First-principles data

* triclinic Al₂BaSiSe₆ in No. 1: DFT-PBEsol mean high-frequency relative permittivity 6.532, directionally averaged long-wavelength refractive index 2.556
* rhombohedral MoNbTi₆C₄ in No. 160: DFT-PBEsol (remark: without LO-TO splitting) highest phonon wavenumber at q = 0 (without LO–TO splitting) 737 1/cm
* tetragonal LaCaBa₁₀ in No. 139, +2% biaxial strain parallel to (100): r2SCAN+SOC D(E) averaged from about 0.4 eV below to about 0.4 eV above E_F 1.500 states/eV per atom, strain energy per atom 3.275 meV atom⁻¹, average in-plane stress (σ_xx + σ_yy)/2 (tensile > 0) 0.403 GPa
* trigonal Sn₃Ge₈C in No. 156: DFT (LDA) bulk modulus B_0 67 GPa
* Y2NBi in P4/nmm, +1% biaxial strain in the (110) plane: PET-OMAD-S (machine-learned potential) frequency of the lowest Γ-point optical mode (negative values denote imaginary frequencies) 48.82 1/cm
* hexagonal AgNaS in No. 187: DFT-r2SCAN cell volume per atom 21.1 Å3/atom
* Sc4PSe3 in Pm-3m: HSE03 (remark: without LO-TO splitting) highest phonon wavenumber at q = 0 (without LO–TO splitting) 293 1/cm
* tetragonal V₂YGe₂ in No. 139: HSE12s cell volume per atom 17.0 Å3/atom
* tetragonal FeMnCo₂ in No. 123: DFT-r2SCAN cell volume per atom 11.5 Å3/atom
* Zn5STe4 in R3m: DFT-HSE06 calculated energy gap 1.46 eV
* cubic PtV₃N in No. 221: DFT-HSE06 (remark: without LO-TO splitting) highest phonon wavenumber at q = 0 (without LO–TO splitting) 740 1/cm
* VNb2 in I4/mmm, on the lattice of VMo2: DFT-PBEsol D(E) averaged from about 0.2 eV below to about 0.2 eV above E_F 1.347 states/eV per atom, mean magnitude of the group velocity on the Fermi surface 4.508 10⁵ m/s
* hexagonal Ag₃CuTi₂ in No. 187, +0.75% biaxial strain parallel to (112̄0): DFT-PBEsol (remark: without LO-TO splitting) highest phonon wavenumber at q = 0 (without LO–TO splitting) 219 1/cm
* orthorhombic Be₄MgS₂Se₃ in No. 44, lattice parameters set to CdBe₄S₂Se₃ values: DFT-PBEsol frequency of the lowest Γ-point optical mode (negative values denote imaginary frequencies) 60.47 1/cm, mean high-frequency relative permittivity 5.644, directionally averaged long-wavelength refractive index 2.376
* hexagonal NiCa in No. 194: PBEsol+SOC calculated energy gap 0.00 eV
* trigonal PtV₂S₄Se₂ in No. 156, lattice parameters set to Sn₂PtS₄Se₂ values: rVV10 calculated energy gap 0.00 eV
* cubic GaPtHfLi in No. 216: B1WC calculated energy gap 2.09 eV
* rhombohedral ZnCo₄Mn₃ in No. 166: DFT-PBEsol elastic modulus C13 121.3 GPa, elastic modulus C33 431.0 GPa, elastic modulus C44 86.60 GPa, max. atomic spin moment m_s 2.417 μB, Hill-averaged Poisson ratio 0.309, v_L (polycrystal) 6.392 km s⁻¹
* monoclinic Cd₂PbRb₂Te₄ in No. 12: DFT-HSE06 cell volume per atom 37.7 Å3/atom
* cubic RuTa₃ in No. 225: RPA@r2SCAN energy difference ΔE with respect to the P4/mmm phase 64.40 meV atom⁻¹
* HfPb2 in Cmcm: MACE-MPA-0 (machine-learned potential) formation energy per atom 0.14 eV atom⁻¹
* Zn5NiO6 in C2/m, +1.5% shear strain between [100] and [010]: r2SCAN+rVV10 calculated energy gap 1.38 eV
* orthorhombic Ni₅V in No. 65: DFT-r2SCAN cell volume per atom 10.7 Å3/atom
* monoclinic Sc₃GaSe₃Te₃ in No. 6: DFT (LDA) (remark: doubtful: it includes the strain energy of another functional's geometry) formation energy per atom -1.15 eV atom⁻¹
* rhombohedral RhAuS₂ in No. 166: DFT-PBEsol elastic Debye temperature θ_D 262.2 K
* trigonal AlBN₂ in No. 156, +0.5% biaxial strain parallel to (0001): DFT-r2SCAN cell volume per atom 8.3 Å3/atom
* ScGaCO in R-3m: DFT-PBEsol electron effective mass m* 0.70 m_e
* monoclinic SnSb₂O₆ in No. 15: DFT-HSE06 formation energy per atom -1.28 eV atom⁻¹
* zinc blende SiC: DFT-r2SCAN cell volume per atom 10.3 Å3/atom; vs expt.: volume 10.35 Å³/atom (diffraction)
* cubic PbZn₂O₄ in No. 227: HSE12 electron effective mass m* 0.19 m_e
* tetragonal ScLuO₂S in No. 99: TPSSh calculated minimum vertical band gap 4.003 eV
* orthorhombic AuCs₂As in No. 63, +0.75% biaxial strain parallel to (001): vdW-DF3-opt1 calculated energy gap 0.84 eV